Simulation summary

PBEsol gives MgLaAgIn (space group F-43m) a volume of 24.0 Å³/atom.

r2SCAN predicts that CuPN2 (space group I-42d) (-2.4% equibiaxial strain in (110)) has a volume of 9.3 Å³/atom.

LDA gives YInAl2N4 (space group I-4) (+3% biaxial strain in the (001) plane) a volume of 12.9 Å³/atom.

HSE06 gives Cs2K2BeBi2 (space group R3m) a volume of 48.6 Å³/atom.

r2SCAN+rVV10 gives CaAu2AgZn2 (space group P-3m1) a volume of 18.7 Å³/atom.

PBEsol gives Au6LiAg (space group Cmmm) (uniaxially strained by -1.5% along [010]) a volume of 16.5 Å³/atom.

HSE06+D3(BJ) gives HfZrPtS6 (space group P3m1) a volume of 20.0 Å³/atom.

HSE06 gives TiNbRu6 (space group P4/mmm) a volume of 14.0 Å³/atom.

optB88-vdW gives Ti3Pt2Ga (space group P4/mmm) a volume of 15.6 Å³/atom.

LDA gives tetradymite (Te2Bi2S) a volume of 30.1 Å³/atom. In experiments on it, the volume is 32.29 Å³/atom (diffraction).

PBEsol gives NiGa2Se4 (space group I-4) a volume of 22.2 Å³/atom.

HISS predicts that NiGa (space group Cmcm) has a volume of 12.4 Å³/atom. Experiment gives NiGa (Pm-3m) a volume of 12.09 Å³/atom (diffraction).

PET-OMat-S+D3(BJ) (machine-learned potential) predicts that VSeBr (space group P21/m) (pressurized to 4 GPa) (remark: doubtful: it relaxed to a cell whose proportions differ from the given one's by over 8%) has a volume of 18.9 Å³/atom.

r2SCAN gives HgGa4Sb4Te (space group R3m) (uniaxially strained by +2% along [11-20]) a volume of 30.3 Å³/atom.

PBEsol gives MnAgF6 (space group R-3) a volume of 12.8 Å³/atom.

PBEsol predicts that NaZn2AlS4 (space group I-42m) has a volume of 20.8 Å³/atom.